Computed values

Crystal; Space group; System; Functional; Remark; Result; measured
Fe₃Si (iron silicide); #194; -; optB86b-vdW; -; total magnetic moment per atom 1.2 μB per atom; Fe3Si (D0_3 (AlFe3 type), Fm-3m): saturation moment per atom = 1.21 μB (6.5 K)
GaAlO₃ (gallium aluminum oxide); #161; -1% uniaxial strain along [0001]; DFT-PBE; -; softest optical mode frequency at q = 0 (negative if unstable) 181.7 cm-1; -
CoZnOS; P3m1; -1.2% biaxial strain in the (0001) plane; DFT-PBEsol; -; "DOS near E_F (about ±0.2 eV) 0.625 states/eV per atom; mean magnitude of the group velocity on the Fermi surface 1.583 10⁵ m/s; near-E_F spin polarization -79.40 %; largest local magnetic moment (spin contribution) 2.393 μ_B; strain energy 2.084 meV atom⁻¹; average in-plane normal stress (+ tensile, − compressive) -1.881 GPa"; -
Nb₂CN; #156; -3% uniaxial strain along [1-100]; DFT-PBE; doubtful; mean magnitude of the group velocity on the Fermi surface 3.342 10⁵ m/s; -
marcasite-type OsP2; Pnnm; +1% uniaxial strain along [100]; DFT-HSE06; -; calculated band-gap energy 1.5 eV; unstrained OsP2 (Pnnm): optical gap = 1.2 eV (ceramic, 298 K, approximate, sintered sample, diffuse reflectance)
Hf2GeSiO8; Cmm2; +1.8% shear strain between [001] and [100]; HSE06@PBE; -; calculated band-gap energy 4.7 eV; -
AgInSi₂O₆; #121; at 12 GPa; WC; -; calculated E_g (direct) 1.341 eV; -
SrPbHfTiO6; Pmm2; -3.6% uniaxial strain along [100], other dimensions held; B3LYP; -; calculated band-gap energy 4.0 eV; -
InAlO₃ (indium aluminum oxide); #146; -; SevenNet-l3i5 (machine-learned potential); without LO-TO splitting; highest-frequency Γ mode without LO–TO splitting 676 cm-1; -
ReWSe₄ (rhenium tungsten selenide); -; isolated sheet; DFT-r2SCAN; -; DOS near E_F (about ±0.2 eV) 0.275 states/eV per atom; -
AlN (aluminum nitride); -; -; PBE+D3(BJ); without LO-TO splitting; highest-frequency Γ mode without LO–TO splitting 723 cm-1; AlN (F-43m): highest zone-centre phonon = 646 cm⁻¹ (film, infrared spectroscopic ellipsometry)
SrO₂ (strontium oxide); #65; at 4 GPa; GW (G0W0@PBE); -; calculated E_g (direct) 5.090 eV; -
Sr3TlMnO6; C2/c; -; DFT-r2SCAN; -; largest local magnetic moment (spin contribution) 3.700 μ_B; -
Cu₂InAlO₄ (copper indium aluminum oxide); #10; -; MACE-MPA-0 (machine-learned potential); -; softest optical mode frequency at q = 0 (negative if unstable) 91.03 cm-1; -
LaFe₃Si₂ (lanthanum iron silicide); #191; +2.4% biaxial strain in the (0001) plane; MACE-MPA-0 (machine-learned potential); -; atomic volume 15 Å³/atom; -
NbFeAs₂Cl₂; #187; spins ferromagnetic; DFT-PBE; -; total magnetic moment per atom 0.0 μB per atom; -